First-principles data

formula  symmetry  case  method  remark  result  observed
GeSiC2  P-6m2, #187  +0.5% strain applied along the [0001] axis  vdW-DF-cx  -  average volume per atom 15.1 Å^3/atom  -
CSi5  P3m1  -  RPBE  -  N(E) within ~0.2 eV of EF 0.071 states/eV per atom  -
LiNiGa  P-62m  -  PBE  -  average volume per atom 13.0 Å^3/atom  -
wurtzite InAs  P63mc  -  rSCAN  -  average volume per atom 28.4 Å^3/atom  InAs (F-43m): volume 27.79 Å³/atom (diffraction)
lithium orthophosphate  Pnma, #62  -  r²SCAN  -  computed E_gap 6.61 eV  band gap 8.0 eV (γ, single crystal)
ZrSn3S8  R-3m, #166  (0001) biaxial strain, ε = +0.75%  r²SCAN  -  strain energy Es 0.848 meV per atom; average in-plane normal stress (+ tensile, − compressive) 0.745 GPa  -
La2O2Sb2Se3S  -  atomically thin sheet  PBE  doubtful  electron affinity χ 4.69 eV  -
Ag2CuAl  I-4m2, #119  -  PET-MAD-S 1.6 (machine-learned potential)  -  C44 48.45 GPa; VRH Poisson's ratio 0.399  -